Within HSE06+D3, Cs2SeS4 [C2, #5] is found to have a formation enthalpy of -0.69 eV/atom. When NiSe2 (Pa-3) is measured, the formation enthalpy is -26 kcal/mol (298 K). Within r2SCAN, marcasite-type NiSe2 [Pnnm] is found to have a formation enthalpy of -0.32 eV/atom. Within r2SCAN, BPH [P-3m1, #164] is found to have a formation enthalpy of -0.27 eV/atom. Within r2SCAN, ScTaC [Imma, #74] is found to have a formation enthalpy of -0.59 eV/atom. Ca3SnSe4 [Cmmm] was studied in r2SCAN+rVV10, where its formation enthalpy equals -1.83 eV/atom. Within r2SCAN+rVV10, LaB2C2 [P4/mbm, #127] is found to have a formation enthalpy of -0.54 eV/atom. Within r2SCAN, Ba3SrF8 [I4/mmm, #139] is found to have a formation enthalpy of -4.20 eV/atom. LuSc3O6 [Ia-3, #206] was studied in HSE06, where its formation enthalpy equals -3.70 eV/atom. Within r2SCAN+rVV10, InSn3 [I-42d, #122] is found to have a formation enthalpy of 0.09 eV/atom. KTi2Si4O12 [C2/m, #12] was studied in r2SCAN, where its formation enthalpy equals -3.04 eV/atom. Within r2SCAN+U, TlY16BiNi14O56 [C2/m] is found to have a formation enthalpy of -2.22 eV/atom. Within r2SCAN, Nd12ScMg45 [R-3m, #166] is found to have a formation enthalpy of -0.09 eV/atom. Within vdW-DF-cx, CsGaSi3P4 [P2_1/m, #11] is found to have a formation enthalpy of -0.34 eV/atom. Experimentally, CdAl2O4 (Fd-3m) has a formation enthalpy of -1917 kJ/mol (298 K, Kubaschewski's thermochemical tables). Within r2SCAN, spinel CdAl2O4 is found to have a formation enthalpy of -2.69 eV/atom. Mo2CoAs3 [P6_3/mmc, #194] was studied in r2SCAN, where its formation enthalpy equals -0.26 eV/atom. Within r2SCAN, Ba3Sr4Ge13 [P21/m] is found to have a formation enthalpy of -0.56 eV/atom. CuV2O6 [P-1] was studied in r2SCAN+U, where its formation enthalpy equals -2.00 eV/atom. AgMgAlS3 [C222_1, #20] was studied in HSE06, where its formation enthalpy equals -1.08 eV/atom. Within r2SCAN, CsSmP2S6 [P2_1, #4] is found to have a formation enthalpy of -1.16 eV/atom. Within r2SCAN+rVV10, CaTiTeO6 [P312, #149] is found to have a formation enthalpy of -2.50 eV/atom. GdSnI8O23Cl [P1, #1] was studied in r2SCAN+rVV10, where its formation enthalpy equals -0.72 eV/atom. LiAgInAlO4 [P2_1/m, #11] was studied in r2SCAN, where its formation enthalpy equals -2.02 eV/atom. Within r2SCAN, HfN2 [Pa-3, #205] is found to have a formation enthalpy of -0.95 eV/atom. Within r2SCAN, Ca16Hf15TeO48 [P1, #1] is found to have a formation enthalpy of -3.52 eV/atom. Within PBEsol, Hf3Re3N [Fd-3m, #227] is found to have a formation enthalpy of -0.80 eV/atom. Experimentally, PbO (phase not stated) has a formation enthalpy of -217.86 kJ/mol, or -1.129 eV/atom (298 K). PbO [Imma] was studied in HSE06, where its formation enthalpy equals -1.01 eV/atom. Within PBEsol, HgRhSiO4(OH) [Pnma, #62] is found to have a formation enthalpy of -1.38 eV/atom. Fe5Zn3Sb [I4/m, #87] was studied in r2SCAN, where its formation enthalpy equals 0.12 eV/atom. Cu4S3 [R-3m] was studied in r2SCAN, where its formation enthalpy equals -0.25 eV/atom. Pt4Zn11Al [P-42m, #111] was studied in r2SCAN, where its formation enthalpy equals -0.47 eV/atom. Within r2SCAN, Cr4C3N [Fmm2] is found to have a formation enthalpy of -0.11 eV/atom. LiCuGa2S4 [I-4, #82] was studied in r2SCAN, where its formation enthalpy equals -0.95 eV/atom.